Simulation summary

formula  space group  system  method  remark  result  experimental value
PdCuSn2  Pnnm  -  RPBE  -  DOS near EF (about ±0.2 eV) 0.342 states/eV per atom  -
rock-salt SnSe  Fm-3m  -  PBE  -  atomic volume 27.7 A^3/atom  volume = 27.27 Å³/atom (diffraction)
rock-salt KI  -  (001) slab, t_film = 10.5 Å  HSE06@PBE  -  E_vac − E_CBM 1.42 eV  KI (Fm-3m): electron affinity = 1.1 eV
AuCuAl2  P2_1/m  -  PET-MAD-S 1.6 (machine-learned potential)  -  atomic volume 15.6 A^3/atom  -
CrGeTe2  P-3m1  (10-10) surface, 10.8 Å film  PBE  -  γ_surf 0.25 J/m²  -
Pb2TiSnO6  I4mm  F dopant on an O site (next to 1 Sn), 8.33% F substitution  PW91  -  net magnetic moment of the simulation cell (spin only) 1 Bohr magnetons; highest spin moment of any atom 0.226 Bohr magnetons  -
GeSb2Se4  R3m  -  LDA  -  atomic volume 24.3 A^3/atom  -
Ga2AlAsSb2  Imm2  (100) slab, t_film = 4.3 Å  HSE06@PBE  -  theoretical band gap 1.42 eV  -
WNbS2Se2  P-6m2  As dopant on a Se site, 12.5% As substitution  PBE+D3(BJ)  -  unit cell dimension a 3.246 Å; lattice constant c 12.50 Å; average distance from the dopant site to its 3 nearest neighbors 2.651 Å; change in cell volume per atom -0.718 %  -
HfO2  Pca2_1  (100) slab, t_film = 10.4 Å  HSEsol  doubtful: the cells may differ in a second way, such as a distortion that only some of them made, so their differences needn't come from the stated change  theoretical smallest direct gap 5.626 eV  bulk HfO2 (phase not stated): smallest direct gap = 5.9 eV
Ga2BiSbTe6  -  sheet  PW91  doubtful: it includes the strain energy of another functional's geometry  mixing enthalpy ΔH_mix with respect to Bi3SbTe6 and Ga3SbTe6 in the same 2D structure 23.36 meV per atom  -
rock-salt SrS  Fm-3m  (001) surface, 8.9 Å film  LDA  -  E_vac − E_CBM 2.41 eV  -
SnSi3O8  C2  neutral vacant Si site (site 2 of 2), 24-atom host supercell, chemical potentials taken from the elemental phases  revPBE+D3  doubtful: it includes the strain energy of another functional's geometry  formation energy E_f 14.83 eV  -
ZrPtGe2  Pmn2_1  (100) slab, t_film = 6.1 Å  PET-OMAD-S (machine-learned potential)  -  γ_surf 1.35 J/m²  -
PdAs2  Pa-3  (001) surface, 6.0 Å film  PBEsol  -  E_vac − E_CBM 4.82 eV  -
YCl3  C2/m  sheet, 1L  PBE+D3(BJ)  -  ionization potential (IP) 8.34 eV  -
kesterite-type Cu2ZnSnS4  -  neutral H in an interstitial position, 32-atom host supercell, chemical potentials taken from the elemental phases  LDA  -  formation energy E_f 1.10 eV  -
MoSSe  -  sheet  PBE  -  unit cell dimension a 3.249 Å; geometric thickness (center to center of the outermost atoms) 3.234 Å  -
Ag4WO4  I4/mmm  -  PBEsol  doubtful  hole eff. mass (directional harmonic avg.) 0.314 m_0  -
Ni2PdSb4  C2/m  (001) slab, t_film = 15.9 Å  PBE  -  workfunction 4.51 eV  -
Sb2Te3  R-3m  sheet, 1L  PET-OMat-S+D3(BJ) (machine-learned potential)  -  energy of cleavage 0.38 J/m²  -
Cd2TeSe  Pmc21  -  PBEsol  -  ρ 5.736 g/cm^3; avg. NN distance rNN 2.686 Å; average nearest-neighbor distance around Te (CN = 4) 2.805 Å; average nearest-neighbor distance around Se (CN = 4) 2.653 Å  -
FeCoB2  Amm2  -  r²SCAN  -  DOS near EF (about ±0.2 eV) 0.547 states/eV per atom; mean Fermi velocity ⟨vF⟩ 2.229 10⁵ m/s; spin polarisation near the Fermi level -31.27 %; highest spin moment of any atom 1.555 Bohr magnetons  -
CuTe  -  Cl dopant on a Te site in a sheet, 12.5% Cl substitution  PBE  -  DOS near EF (about ±0.4 eV) 0.341 states/eV per atom  -